DFT results

We ran vdW-DF-C09 on CoNb2Ni3Si4 (C222) and found that its DOS near EF (about ±0.4 eV) is 0.601 states/eV per atom, its spin polarisation in the vicinity of the Fermi level is -0.32 % and its maximum local spin moment is 0.395 μB.
We ran MACE-MPA-0 (machine-learned potential) on MgOSc2 (R-3m) and found that its volume per atom is 17.2 Å^3/atom.
When Mg2PdSr (R3m) is calculated with r²SCAN, the volume per atom is 27.1 Å^3/atom.
We ran r2SCAN+rVV10 on GeBi2Te4 (R-3m) (remark: without LO-TO splitting) and found that its top zone-centre optical mode is 153 cm⁻¹. Experiment gives it a highest zone-centre phonon of 152 cm⁻¹ (single crystal, 300 K, Raman scattering).
We ran HISS on LaO2ScSe2 (Aea2) and found that its me* is 0.43 m0.
We ran HSE06 on Ba4BrI4P (C2/m) (+1.6% biaxial strain in the (100) plane, other dimensions held) and found that its theoretical direct gap Eg,dir is 2.469 eV.
We ran AM05 on CuLiNa2O2 (I4/mmm) (remark: doubtful) and found that its hole effective mass (harmonic mean over directions) is 2.551 m0.
When LiNbO3-type ZnSnO3 (R3c) (+4.5% uniaxial strain along [1-100], other dimensions held) is calculated with DD-r2SCANH, the theoretical bandgap is 3.60 eV. Experiment gives unstrained ZnSnO3 (R3c) a band gap of 3.4 eV.
We ran PBEsol on CsKSe (P42/mmc) (on the lattice of CsKS) and found that its minimum optical phonon frequency ω_min at the Γ point (imaginary modes negative) is 46.08 cm⁻¹.
When FeSi (Pm-3m) is calculated with r²SCAN (remark: doubtful), the DOS near EF (about ±0.2 eV) is 0.283 states/eV per atom.
We ran PBEsol on CuHfSn (P63mc) and found that its minimum optical phonon frequency ω_min at the Γ point (imaginary modes negative) is 91.80 cm⁻¹.
We ran r2SCAN+D4 on copper(I) tetracyanoborate (P-43m) (-2.4% biaxial strain in the (001) plane) (remark: without LO-TO splitting) and found that its top zone-centre optical mode is 2323 cm⁻¹.
We ran PBEsol on AgTa (P4/mmm) and found that its ρab (phonon-limited, 300 K) is 13.16 μΩ·cm, its phonon contribution to the c-axis resistivity at 300 K is 30.18 μΩ·cm, its λep is 0.784 and its electron MFP at 300 K is 4.456 nm.
We ran PBEsol on L12 CrNi3 (Pm-3m) (-2% uniaxial strain along [001]) and found that its volume per atom is 10.6 Å^3/atom.
We ran HSE03 on AlMoTaTi (F-43m) and found that its theoretical bandgap is 0.00 eV.
When α-plumbic oxide (Pbcn) (+1.2% shear strain between [001] and [100]) is calculated with PET-MAD-S 1.6 (machine-learned potential), the strain energy per atom is 0.327 meV atom⁻¹ and the shear stress is 0.636 GPa.